DFT results

tetragonal BaSrZr2O6 (space group P4/mmm, No. 123), sheared by +5.4% between the [100] and [001] axes | rigid-ion Morse (force field) | strain energy Es: 10.09 meV per atom | σ_shear: 4.114 GPa
calcite-type NiCO3 | RPBE+U (remark: not the ground state) | cell volume per atom: 10 Å3/atom [measured: volume 8.98 Å³/atom (diffraction)]
hexagonal BaCaV2O6 (space group P-6m2, No. 187), in the unit cell of BaCaMn2O6 | GGA-PBE | mean density of states in a window of roughly ±0.2 eV centred on EF: 0.484 states/eV per atom | spin polarisation near the Fermi level: 78.42 % | maximum atom-resolved spin moment: 0.512 μ_B
trigonal Ge5Si (space group P3m1, No. 156), -2% (0001) biaxial strain | Tersoff (force field) | strain energy Es: 10.94 meV per atom | average in-plane stress (tensile positive): -4.062 GPa
hexagonal SnSiC2 (space group P-6m2, No. 187) | rSCAN | electron effective mass: 0.33 m₀
rhombohedral BiSc2AlO6 (space group R3, No. 146) | GGA-PBE | formation energy per atom: -2.7 eV/atom
tetragonal KAg2AsO4 (space group I-42m, No. 121), -1.5% strain applied along the [110] axis | GGA-PBE | calculated band-gap energy: 0.2 eV
TaW3CN3 (space group P3m1) | PET-MAD-S 1.6 (machine-learned potential) (remark: without LO-TO splitting) | highest optical phonon frequency at Γ: 698 cm-1
MgSnN2 (space group P3m1), at 12 GPa | GGA-PBEsol | cell volume per atom: 13 Å3/atom
trigonal CuCdInO3 (space group P3m1, No. 156), under 5 GPa | GGA-PBEsol | cell volume per atom: 12 Å3/atom
trigonal Sn2Ge5Si5 (space group P3m1, No. 156) | GGA-PBEsol | cell volume per atom: 24 Å3/atom
cubic VN | rSCAN | bulk elastic modulus: 343 GPa [measured: VN (B1, Fm-3m): bulk modulus 268 GPa (film on MgO substrate, may not reflect bulk value)]
Hf2NbO6 (space group P-3m1), +1.5% uniaxial strain along [1-100], other dimensions held | GGA-PBEsol | mean nearest-neighbour (NN) spacing: 2.166 Å | minimum first-shell distance around Nb: 2.159 Å | maximum distance from Nb to its first-shell neighbors: 2.170 Å
1T-HfS2 (space group P-3m1, No. 164) | optB88-vdW | cell volume per atom: 22 Å3/atom
trigonal InGa5P5Sb (space group P3m1, No. 156) | GFN1-xTB (tight binding) | lowest optical-branch frequency at the BZ center (negative for an imaginary mode): 29.03 cm-1
trigonal Cd3HgS4 (space group P3m1, No. 156) | GGA-PBE | calculated smallest valence-to-conduction band gap at the same k-point: 0.614 eV